DFT results

SnI$_{2}$O$_{6}$F$_{2}$, P$_{O}$ center (site 1 of 3) in a sheet, 1 in 18 by r²SCAN (remark: doubtful) → electron affinity (EA) 4.75 eV
Ag$_{2}$Au$_{3}$ (space group P4/m) by r²SCAN+D3(BJ)+SOC → calculated bandgap energy 0.00 eV
Zn2Sn2NAs3 (space group C2) by HSE12 → calculated widest gap in the density of states around E$_{F}$ 0.626 eV, calculated energy gap between occupied and unoccupied states 0.626 eV
TiZrN(010) slab (space group C2/m), 7.9 Å film by PET-OMat-S (machine-learned potential) → surface energy 2.02 J/m²
Ga$_{6}$PAs$_{5}$ (space group Cm) by GGA-PBEsol → cell volume per atom 22.2 A^3/atom
Pt$_{2}$Co$_{4}$TaTi (space group Pmm2), V$_{Co}^{×}$ center (site 3 of 4), 32-atom cell by r²SCAN (remark: doubtful) → avg. 1NN radial relaxation around the defect (+ outward, − inward) 0.022 angstrom, greatest distance moved by any host atom 0.079 angstrom
GaLa$_{3}$Si (space group P2$_{1}$/m) by GGA-PBEsol → length of lattice vector a 6.864 angstrom, lattice parameter b 4.869 angstrom, c-axis length 7.801 angstrom, density ρ 6.555 g cm⁻³, avg. NN distance r$_{NN}$ 2.895 angstrom, angle β between the conventional lattice vectors a and c 90.36 degrees
Sr4Ca3Au2 (space group C2/m) by AM05 → formation enthalpy -0.35 eV atom⁻¹
GaPdRhBa$_{2}$(101) slab (space group P4/nmm), 8.5 Å film by HSE (remark: doubtful: it includes the strain energy of another functional's geometry) → surface energy 0.67 J/m²
IrLa$_{2}$(10-10) slab (space group P-3m1), 14.6 Å film by GGA-PBEsol → surface energy 0.97 J/m²
Au$_{3}$Yb$_{5}$ (space group I4/mcm) by r²SCAN → length of lattice vector a 7.675 angstrom, c-axis length 14.07 angstrom; vs lab value: a = 7.793, c = 14.26 Å (diffraction)
HgAg$_{3}$ (space group Pm-3m), Ga$_{Hg}$ center, 1 in 8 by GGA-PBEsol → DOS near E$_{F}$ (about ±0.4 eV) 0.269 states/eV per atom
HfVSnS6 (space group Cm) by HSE06+D3(BJ) → net spin moment 0.11 μB per atom
ordered Sn$_{0.5}$Ge$_{0.5}$Se$_{2}$ (space group P2$_{1}$/m), 2D sheet, 1 layer by HSE06+D3 → calculated bandgap energy 0.96 eV
VRh3 (space group Pm-3m), (311) surface, 4.5 Å film by GGA-PBEsol → DOS near E$_{F}$ (about ±0.2 eV) 1.149 states/eV per atom
InNiMg(100) slab (space group Pnma), 4.3 Å film by HSE12s+SOC → electron work function 3.53 eV
NiLaCa$_{2}$(110) slab (space group P4mm), 5.0 Å film by r²SCAN → electron work function 2.70 eV
AgHfSc(001) slab (space group Pnma), 18.1 Å film by DFT-LDA → electron work function 3.23 eV
Co$_{6}$MnMo (space group Amm2) by r²SCAN (remark: doubtful: the cells may be in different spin or electronic states, so their differences needn't come from the stated change) → length of lattice vector a 4.153 angstrom, lattice parameter b 5.032 angstrom, c-axis length 8.713 angstrom, density ρ 9.200 g cm⁻³, avg. NN distance r$_{NN}$ 2.483 angstrom
MnBiSe2Br (space group Pnma), (010) surface, 8.0 Å film by HSE (remark: not the ground state) → max. atomic spin moment m$_{s}$ 4.588 μB
GaAg$_{2}$Ca$_{4}$ (space group R-3m) by MACE-MPA-0 (machine-learned potential) → bulk elastic modulus 28 GPa
ZnRh$_{3}$Ca$_{2}$ (space group R-3m), Li$_{Zn}$ center, 1 in 4 by PBEsol+DMFT → largest lasting magnetic moment of any d shell in the paramagnetic regime 0.155 μB, highest instantaneous on-site magnetic moment of the d electrons 1.095 μB
Ca$_{3}$STe$_{2}$ (space group P6$_{3}$/mmc) by optPBE-vdW → m$_{h}$* (harmonic average over directions) 0.373 m₀
Ga$_{2}$Pd$_{4}$YCa (space group P-6m2), Y$_{Ga}^{×}$ center, 32-atom cell by HSE → DOS near E$_{F}$ (about ±0.4 eV) 0.391 states/eV per atom